1. CsCl-type AuY: HSE06 lattice constant a 3.594 Å; vs expt.: a = 3.559 Å (diffraction)